## Pb₂TiSnO₆ (space group Fm-3m)
r²SCAN results
unit cell dimension a: 8.011 Å
volumetric mass density: 8.746 g/cc
mean nearest-neighbour distance: 2.142 Å

## MgCdHg₂Se₄ (space group P-1), -1.2% (010) biaxial strain
r²SCAN results
unit cell dimension a: 4.568 Å
lattice parameter b: 7.118 Å
unit-cell edge length c: 13.29 Å
volumetric mass density: 6.695 g/cc
mean nearest-neighbour distance: 2.529 Å
minimum first-shell coordination distance d_min of Hg: 2.496 Å

## C₃H₉ClSi (space group P2₁/m)
HSE06+D3 results
unit cell dimension a: 6.266 Å
lattice parameter b: 7.634 Å
unit-cell edge length c: 6.551 Å
volumetric mass density: 1.152 g/cc
mean nearest-neighbour distance: 1.218 Å
interaxial angle β in the conventional cell: 91.57 deg
measured: a = 6.292, b = 7.735, c = 6.745 Å (single crystal, 157 K, single-crystal X-ray diffraction, on the paper's own axes)

## InGa₅B₂P₈ (space group R3m), uniaxial strain ∥ [0001]: -1.6%
r²SCAN results
unit cell dimension a: 3.754 Å
unit-cell edge length c: 72.98 Å
volumetric mass density: 4.100 g/cc
mean nearest-neighbour distance: 2.218 Å
minimum first-shell coordination distance d_min of B: 1.941 Å
distance from boron to the furthest atom in its first coordination sphere: 1.942 Å

## Ti₂Ni₃ (space group Cmcm)
r²SCAN results
unit cell dimension a: 13.27 Å
lattice parameter b: 4.426 Å
unit-cell edge length c: 4.304 Å
volumetric mass density: 7.145 g/cc
mean nearest-neighbour distance: 2.448 Å

## HfTiSnS₆ (space group R3)
HSE06+D3 results
unit cell dimension a: 6.172 Å
unit-cell edge length c: 18.03 Å
volumetric mass density: 4.501 g/cc
mean nearest-neighbour distance: 2.460 Å

## W₃MoSe₄Te₄ (space group Pm), -1.5% (001) biaxial strain
r²SCAN+D3(BJ) results
unit cell dimension a: 6.012 Å
lattice parameter b: 3.334 Å
unit-cell edge length c: 14.16 Å
volumetric mass density: 8.624 g/cc
mean nearest-neighbour distance: 2.613 Å
minimum first-shell coordination distance d_min of W: 2.504 Å

## C₄H₁₀N₄O₂ (space group P-1), at 4 gigapascals
HSE06+D3 results
unit cell dimension a: 4.860 Å
lattice parameter b: 7.440 Å
unit-cell edge length c: 8.481 Å
volumetric mass density: 1.716 g/cc
mean nearest-neighbour distance: 1.085 Å